First-principles data

* trigonal HfO2 in P-3m1: PBE+D3(BJ) shear modulus (Hill average) 41.35 GPa, Young's modulus (Hill average) 103.5 GPa, elastic constant C11 369.6 GPa, elastic constant C12 82.68 GPa, elastic constant C13 8.19 GPa; vs observed: HfO2 (P21/c): shear modulus 109.2 GPa (powder, sonic resonance at room temperature); HfO2 (monoclinic, P21/c): Young's modulus 240 GPa (298 K)
* monoclinic RbKH4N2 in Pm, -0.75% axial strain in the [100] direction: LDA longest distance from K to its first shell of neighbours 3.001 Å, mean transverse strain 0.212 %
* VTi3Si2Ge2 in Pm, -2.4% biaxial strain in the (010) plane: PBEsol density of states within about 0.2 eV of the Fermi level 0.531 states/eV per atom, energy relative to the unstrained cell 14.48 meV/atom, mean in-plane stress, positive in tension -6.770 GPa
* BiAsSe4 in I41/a: PBEsol volume 25.9 Å³ per atom
* Ga3PAs2 in P3m1: MACE-MPA-0 (machine-learned potential) volume 22.8 Å³ per atom
* monoclinic Ge7Si5 in Cm, biaxially strained by -1.2% in the (001) plane: PBEsol volume 21.3 Å³ per atom
* SnGe3Si12 in Cm, +2.4% biaxial strain in the (100) plane, other dimensions held: PBEsol mean in-plane stress, positive in tension 4.392 GPa
* cubic SrMoO3 in Pm-3m, at 2 GPa: PBE density of states within about 0.2 eV of the Fermi level 0.346 states/eV per atom
* cubic Sr4Cl5F3 in P-43m: TPSS computed smallest direct gap 5.699 eV
* CdB2CSn in Ima2, at 9 GPa: MACE-MPA-0 (machine-learned potential) volume 14.7 Å³ per atom
* InGaP2 in P3m1, -4.5% biaxial strain in the (0001) plane, other dimensions held: GW (G0W0@PBE) computed smallest direct gap 1.736 eV; vs observed: unstrained Ga0.5In0.5P (alloy, F-43m): band gap 1.9 eV (298 K, direct, random alloy (disordered Ga/In))
* orthorhombic ZrTiSi4 in Amm2, (001) plane strained biaxially by +3%, remaining dimensions unchanged: PET-MAD-S 1.6 (machine-learned potential) energy relative to the unstrained cell 27.10 meV/atom, mean in-plane stress, positive in tension 8.651 GPa
* hexagonal Sn3P4 in P63/m: PBE (remark: without LO-TO splitting) highest zone-center phonon 357 cm⁻¹
* HfWN2 in P-6m2: LDA density of states within about 0.2 eV of the Fermi level 0.367 states/eV per atom, mean Fermi velocity 2.872 10⁵ m/s
* orthorhombic ScNbMo2Fe2 in Imm2, +1% axial strain in the [010] direction: TPSS density of states within about 0.2 eV of the Fermi level 0.973 states/eV per atom
* hexagonal KYAu10 in P6/mmm: WC (remark: doubtful: it includes the strain energy of another functional's geometry) formation energy -0.25 eV per atom
* monoclinic Sc2Al3BN6 in Cm: r2SCAN mean distance from the Sc site to its 4 nearest neighbours 2.077 Å
* rock-salt TiN: PET-OMAD-S (machine-learned potential) bulk modulus 284 GPa; vs observed: bulk modulus 277 GPa
* trigonal HfSnS2Se2 in P3m1: GW (G0W0@PBE) computed band gap 0.84 eV
* rhombohedral Sc2Sb2Te3 in R-3m: PBE+D3(BJ) formation energy -0.20 eV per atom
* anatase IrO2 in I41/amd: PBEsol bulk modulus 207 GPa
* trigonal ZrTiSe2S2 in P3m1, biaxially strained by +1% in the (0001) plane: PBE+D3(BJ) density of states within about 0.4 eV of the Fermi level 0.236 states/eV per atom, energy relative to the unstrained cell 1.632 meV/atom, mean in-plane stress, positive in tension 1.307 GPa
* orthorhombic AgMn3F7 in Imma: r2SCAN magnetic moment 0.00 μB per atom
* monoclinic InAlO3 in Cm, under uniaxial strain of -2.25% in the [001] direction, other dimensions fixed: r2SCAN (remark: doubtful) hole mass (harmonic mean over directions) 2.908 m_e